Within r²SCAN, CaLu2ZrN4 (space group Cmmm) is found to have a calculated bandgap of 0.41 eV.

Within r²SCAN+rVV10, a (30-1)-oriented surface of ordered Cd0.5Zn0.5Te0.75Se0.25 (space group C2, #5) is found to have a surface energy γ of 0.42 J m-2.

Within r²SCAN, with faces that a learned potential relaxed and DFT didn't, Ca2Ni3O8 (space group C2/m, #12) (face: (1 0 0)) is found to have a formation energy of a 5 nm nanoparticle from MLIP-relaxed slabs (no DFT relaxation) of -1.584 eV/atom.

tetragonal Heusler Rh2MnSb was studied in r²SCAN, where its modulus of rigidity equals 75 GPa and its tensile modulus equals 198 GPa.

Within r²SCAN+rVV10, LaAu3Si2 (space group C2/m, #12) is found to have an incompressibility of 108 GPa.

Sc3Au2Hg3 (space group P-62m, #189) was studied in r²SCAN, where its modulus of rigidity equals 24 GPa and its tensile modulus equals 65 GPa.

YRu2SiC (space group Cmcm) was studied in r²SCAN, where its incompressibility equals 195 GPa.

The (100) surface of orthorhombic ZnSiN2 (space group Pna21) was studied in the study of a molecule's splitting in DFT (r²SCAN, on a path from the gas that only a learned potential relaxed) (remark: on (100)), where its dissociative adsorption barrier of gas-phase H2 (r2SCAN) equals 0 eV.

Within r²SCAN+rVV10, C2H6O2Se (space group C2/c) is found to have a mass per unit volume of 2.23 g/cc, a ΔE vs. competing phases of 388 meV/atom and an E_coh of 3.68 eV/atom.

Within r²SCAN, a (001)-oriented surface of scheelite-type scandium orthovanadate (space group I41/a, #88) is found to have an ionisation energy of 8.12 eV.

Lu4Zr3O12 (space group P-1, #2) was studied in r²SCAN, where its mass per unit volume equals 7.95 g/cc, its ΔE vs. competing phases equals -20 meV/atom and its E_coh equals 7.39 eV/atom.

Within HSE06, Ga4As3P (space group P-43m) is found to have a calculated direct band gap of 1.66 eV. Experiment gives Ga4As3P (alloy, F-43m) a band gap of 1.72 eV (film, photoluminescence).